Q: What does SevenNet-l3i5 (machine-learned potential) give for neutral molybdenum on the manganese site (Mo_Mn) in Ir2MnMo (space group P4/mmm, No. 123) (32-atom cell, from the pure elements)?
A: The formation energy E_f is -0.16 eV.

Task: estimate the DFT (r2SCAN) result for the (001) surface of CaRhP (space group P213) (9.2 Å film).
Answer: work function φ 3.84 eV

Task: estimate the DFT (r2SCAN) result for MnSeSn4Te4 (space group I4, No. 79).
Answer: largest on-site spin moment 4.390 μ_B and mixing energy relative to MnSn4Te5 and MnSn4Se5 in the I4 structure -2.003 meV atom⁻¹

Task: estimate the DFT (r2SCAN) result for a neutral vacancy on the tellurium sublattice (V_Te) (site 3 of 4) in ordered Hg0.25Zn0.75Te (space group Pm, No. 6) (32-atom cell, from the pure elements).
Answer: formation energy E_f 1.99 eV

In experiments on HgS (F-43m), the volume is 25.05 Å³/atom (diffraction).
Q: What does hybrid DFT (HSE06) give for HgS (space group Pmmn, No. 59)?
A: The V/N is 28.6 Å³ per atom.

Q: What does DFT (r2SCAN) give for a neutral vacancy on the antimony sublattice (V_Sb) (site 6 of 6) in Al5InSb6 (space group Pm, No. 6) (48-atom cell)?
A: The total spin magnetic moment of the cell is 1 μ_B and the largest on-site spin moment is 0.152 μ_B.

Task: estimate the DFT (r2SCAN) result for a neutral Te vacancy in a sheet of Mo2Se3Te (36-atom cell).
Answer: calculated maximum gap around the Fermi energy 1.043 eV and calculated HOMO-LUMO gap 1.043 eV

Q: What does r²SCAN+SOC give for germanium on the antimony site (Ge_Sb) in CHf2Sb (space group R-3m, No. 166) (1 in 7)?
A: The D(E) averaged from about 0.4 eV below to about 0.4 eV above EF is 0.491 states/eV per atom.

Task: estimate the MACE-MPA-0 (machine-learned potential) result for CoCu3 (space group R-3m, No. 166).
Answer: V/N 11.7 Å³ per atom

Q: What does HISS give for a sheet of BaBi2F12 (space group P-1) (2 layers)?
A: The ionization potential is 13.19 eV.

Task: estimate the PBEsol+SOC result for HoO4V (space group I41/amd, No. 141) (remark: doubtful).
Answer: largest on-site spin moment 3.752 μ_B and largest magnitude of the atomic orbital moment μL 4.394 μ_B

Q: What does hybrid DFT (HSE06) give for Pb substituting for Bi in BaCuBiTe3 (space group P-1) (1 in 6) (remark: doubtful: it includes the strain energy of another functional's geometry)?
A: The ΔE_sub is 0.03 eV.

Task: estimate the vdW-DF2 result for BiSc2Se (space group R3m, No. 160).
Answer: D(E) averaged from about 0.4 eV below to about 0.4 eV above EF 0.616 states/eV per atom

Q: What does r²SCAN+SOC give for selenium on the antimony site (Se_Sb) in ordered Ga0.5Al1.5NSb (space group Cmm2, No. 35) (1 in 8) (remark: doubtful: it includes the strain energy of another functional's geometry)?
A: The ΔE_sub is -1.06 eV.

Task: estimate the DFT (r2SCAN) result for Ir substituting for Co (site 1 of 2) in C14 NbCo2 (space group P63/mmc) (1 in 24).
Answer: D(E) averaged from about 0.4 eV below to about 0.4 eV above EF 1.148 states/eV per atom, spin polarization near EF -18.10 %, total spin magnetic moment of the cell 43.94 μ_B and largest on-site spin moment 1.834 μ_B

Q: What does rVV10 give for a nanosheet of BiSbSe2Te (space group P21/m, No. 11) (1 layer)?
A: The formation energy from the elements is -0.16 eV atom⁻¹.

Q: What does DFT (r2SCAN) give for ordered BaMnAl2.5In0.5 (space group I4/mmm, No. 139)?
A: The bulk modulus K is 69 GPa.

Q: What does DFT (r2SCAN) give for ordered Sn0.5Ge0.25Si0.25O2 (space group Imm2, No. 44)?
A: The average electron effective mass is 0.27 m_0.

Task: estimate the rev-vdW-DF2 result for Hg substituting for Au in Ti3Ni2Au3 (space group P-62m) (1 in 9) (remark: doubtful: it includes the strain energy of another functional's geometry).
Answer: ΔE_sub 0.83 eV

Q: What does r²SCAN+D3(BJ) give for PtS6Zr2 (space group P-3m1, No. 164)?
A: The unit cell dimension a is 3.622 Å and the unit-cell edge length c is 16.85 Å.

Q: What does DFT (PBEsol) give for Ti2Co3Ni4Al5 (space group P4mm)?
A: The D(E) averaged from about 0.4 eV below to about 0.4 eV above EF is 0.701 states/eV per atom, the modulus of rigidity (Hill average) is 77.77 GPa, the Hill-averaged Young's modulus is 204.1 GPa, the c11 is 235.5 GPa, the c12 is 146.9 GPa and the c13 is 153.8 GPa.

Q: What does DFT (r2SCAN) give for Cs2K2OsO4 (space group C2/m) (remark: doubtful)?
A: The hole effective mass mh* harmonically averaged over directions is 5.620 m_0.

Q: What does WC give for GeNi2 (space group P63/mmc, No. 194)?
A: The D(E) averaged from about 0.4 eV below to about 0.4 eV above EF is 0.578 states/eV per atom.

Task: estimate the DFT (r2SCAN) result for ScSiZr (space group P31m, No. 157).
Answer: D(E) averaged from about 0.4 eV below to about 0.4 eV above EF 0.995 states/eV per atom

When undoped GeSe4Sr2 (Ama2) is measured, the band gap is 2.0 eV (optical).
Task: estimate the hybrid DFT (HSE06) result for bismuth on the selenium site (Bi_Se) (3-fold site) in GeSe4Sr2 (space group Ama2, No. 40) (1 in 16).
Answer: calculated maximum gap around the Fermi energy 0.992 eV, calculated HOMO-LUMO gap 0.992 eV, total spin magnetic moment of the cell 1 μ_B and largest on-site spin moment 0.314 μ_B

When FeNi3 (Pm-3m) is measured, the ordered moment is 3 μB (for Fe, ordered alloy, approximate value, neutron scattering).
Q: What does hybrid DFT (HSE06) give for awaruite (FeNi3)?
A: The D(E) averaged from about 0.4 eV below to about 0.4 eV above EF is 0.257 states/eV per atom, the spin polarization near EF is -16.27 % and the largest on-site spin moment is 3.529 μ_B.

Task: estimate the DFT (PBEsol) result for ScSe4Y4 (110) (space group I4/m, No. 87) (18.5 Å film).
Answer: calculated Eg 0.00 eV

Q: What does hybrid DFT (HSE06) give for ordered Ga0.75Al0.25As0.125Sb0.875 (space group Cm, No. 8)?
A: The calculated maximum gap around the Fermi energy is 0.780 eV and the calculated HOMO-LUMO gap is 0.780 eV.

Q: What does DFT (PBEsol) give for Ga2Ni2Sr (100) (space group P4/nmm, No. 129) (6.3 Å film)?
A: The work function φ is 3.58 eV.

Q: What does MACE-MPA-0 (machine-learned potential) give for CsKPt2O4 (space group Amm2) (remark: doubtful: it relaxed to a cell whose proportions differ from the given one's by over 8%)?
A: The modulus of rigidity (Hill average) is 12.08 GPa, the Hill-averaged Young's modulus is 32.51 GPa, the ν (Hill average) is 0.345, the longitudinal sound velocity vl (polycrystalline) is 2.960 km/s, the transverse elastic wave velocity in the polycrystal is 1.440 km/s and the θD^el is 171.1 K.

Task: estimate the rVV10 result for ordered GeS0.5Te0.5 (space group Pmc21, No. 26).
Answer: V/N 26.4 Å³ per atom

Q: What does HSEsol+SOC give for ordered Ga0.5Al0.5Sb (100) (space group Pmn21, No. 31) (17.3 Å film)?
A: The calculated direct band gap is 1.338 eV.